Calculated properties

* Al2 Ga1 In1 N4 in I-42m, +6.75% shear strain between [100] and [001]: HSE06@PBE theoretical E$_g$ (direct) 2.794 eV
* YSc$_2$In$_2$N$_5$ (yttrium scandium indium nitride) in R3m, uniaxial [1-100] strain of +1.5%: rSCAN theoretical E$_g$ (direct) 1.542 eV
* antifluorite Mg2Ge in Fm-3m: DFT-LDA (remark: doubtful: the gap is so narrow that the bands may be crossed or inverted) theoretical E$_g$ (direct) 1.159 eV; vs measured: smallest direct gap = 1.64 eV (antifluorite, E0 transition at k = 0, tentative assignment, electroreflectance)
* Ruddlesden-Popper Sr$_2$TiO$_4$, (110) plane strained biaxially by +2%: HSE06 hybrid DFT theoretical E$_g$ (direct) 3.562 eV
* YBi$_2$O$_4$Cl in P4/mmm: HSE06@PBE theoretical E$_g$ (direct) 2.814 eV
* orthorhombic tridymite (SiO$_2$) in C222$_1$: revPBE theoretical E$_g$ (direct) 5.857 eV; vs measured: SiO2 (P42/mnm): optical gap = 8.75 eV (single crystal, 290 K, optical absorption threshold)
* ordered AlP$_{0.6}$Sb$_{0.4}$ in R3m: HSE06 hybrid DFT theoretical E$_g$ (direct) 1.230 eV
* ordered KCl$_{0.5}$Br$_{0.5}$ in R-3m, +3% axial strain along [11-20] at fixed cross-section: HSE06@PBE theoretical E$_g$ (direct) 5.527 eV